compound; symmetry; case; expt.; functional; remark; result
L12 AuPd₃; -; -; -; DFT-r2SCAN; -; density of states within about 0.2 eV of the Fermi level 1.172 states/eV per atom
TaVO5; Cmcm; at 6 GPa; TaVO5 (Pnma) at ambient pressure: volume = 16.19 Å³/atom (diffraction); DFT-PBEsol; -; volume 14.6 Å³ per atom
Ge₂Si; I4̄m2; biaxially strained by +2% in the (001) plane; -; GLLB-SC; -; theoretical band gap 0.43 eV
Ag₄CuNiSn₂; P4̄m2; -; -; PET-OMat-S (machine-learned potential); -; volume 17.4 Å³ per atom
CsCl-type AlNi; -; -; volume = 11.96 Å³/atom (diffraction); DFT-PBE; -; volume 12.1 Å³ per atom
ordered Mg₀.₅Zn₀.₅Se; Cm; -; -; HSE06@PBE; -; theoretical band gap 2.83 eV
LiMn₃NaO₇; Fmmm; -; -; DFT-r2SCAN; -; net magnetic moment 0.75 μB per atom
SrBr2; P42/mnm; -; -; DFT-HSE06; -; theoretical smallest direct gap 5.673 eV
MgPtScSi; P6₃mc; -; -; revPBE; -; density of states within about 0.2 eV of the Fermi level 0.287 states/eV per atom
Ba2InSbS5; Cmc21; -; -; MACE-MPA-0 (machine-learned potential); without LO-TO splitting; highest zone-center phonon frequency 317 cm⁻¹
InN₂Y; P4/mmm; under an applied pressure of 3 GPa; -; WC; -; theoretical band gap 0.00 eV
ordered Zn₀.₇₅Cd₀.₂₅F₂; Pm3̄m; -; -; PBE+D3; -; volume 11.5 Å³ per atom
ordered W₀.₅Mo₀.₅O₂; P6̄m2; -3% equibiaxial strain in (0001), other strain components zero; -; DFT-PBEsol; -; hole mass (harmonic mean over directions) 0.523 m_e
ordered Si₀.₅Ge₀.₅; P6̄m2; biaxially strained by +1.6% in the (0001) plane; -; PBE0; -; theoretical smallest direct gap 1.535 eV
SSiZr; P4/nmm; -; highest zone-centre phonon = 347 cm⁻¹ (tetragonal PbFCl-type, single crystal, 300 K, Raman spectroscopy); DFT-r2SCAN; without LO-TO splitting; highest zone-center phonon frequency 339 cm⁻¹
GeO; -; sheet; -; DFT-PBE; doubtful; lattice constant a 4.454 Å
As₃Ga₆PSb₂; P1; biaxially strained by -1.5% in the (001) plane; -; PET-OMat-S (machine-learned potential); -; volume 24.6 Å³ per atom
CaCl₂H₂K₂; P4/mmm; -; -; DFT (LDA); doubtful: it includes the strain energy of another functional's geometry; formation energy -1.40 eV per atom
high quartz (O₂Si); -; biaxially strained by -3.6% in the (112̄0) plane; unstrained O2Si (P42/mnm): optical gap = 8.75 eV (single crystal, 290 K, optical absorption threshold); PBE0@PBE; -; theoretical smallest direct gap 8.512 eV
ordered Ge₀.₁₂₅Si₀.₈₇₅; R3m; [0001] axis strained uniaxially by -3%; -; Tersoff (force field); -; "energy relative to the unstrained cell 9.692 meV/atom; uniaxial stress, positive in tension -5.063 GPa"
AlO₃V; R3̄; biaxially strained by -4.5% in the (0001) plane; -; DFT-PBEsol; -; volume 8.7 Å³ per atom
HfO₈SiZr₂; C222; -; -; SevenNet-0 (machine-learned potential); -; "shear modulus (Hill average) 48.84 GPa; Young's modulus (Hill average) 134.7 GPa; Poisson's ratio (Hill average) 0.379; longitudinal speed of sound in a polycrystal 6.780 km/s; transverse speed of sound in a polycrystal 2.994 km/s; elastic Debye temperature 426.5 K"
wurtzite GaN; P6₃mc; starting prototype: wurtzite; -; vdW-DF-cx; doubtful: it includes the strain energy of another functional's geometry; energy relative to the P63mc structure -256.0 meV/atom
Al₃AsP₂; P3m1; [0001] axis strained uniaxially by +1.5%; -; MS2; -; volume 21.5 Å³ per atom